We ran PBEsol, at 300 K with vibrations on monoclinic Ga₂O₃ and found that its finite-temperature volume V at room temperature (DFT-PBEsol, vibrations included) is 10.66 Å³ per atom. Experiment gives it a volume of 10.44 Å³/atom (273 K, diffraction).
When cubic Al₃Ca₂O₆ (space group I4̄3m, cubic) is calculated with PBEsol, at 300 K with vibrations, the finite-temperature volume V at room temperature (DFT-PBEsol, vibrations included) is 16.62 Å³ per atom.
We ran PBEsol, at 300 K with vibrations on α-CuGaO₂ and found that its finite-temperature volume V at room temperature (DFT-PBEsol, vibrations included) is 11.02 Å³ per atom. In experiments on CuGaO2 (R-3m), the volume is 11.32 Å³/atom (diffraction).
When zircon-type AsO₄Y is calculated with PBEsol, at 300 K with vibrations, the finite-temperature volume V at room temperature (DFT-PBEsol, vibrations included) is 13.12 Å³ per atom. Experimentally, it has a volume of 12.40 Å³/atom (diffraction).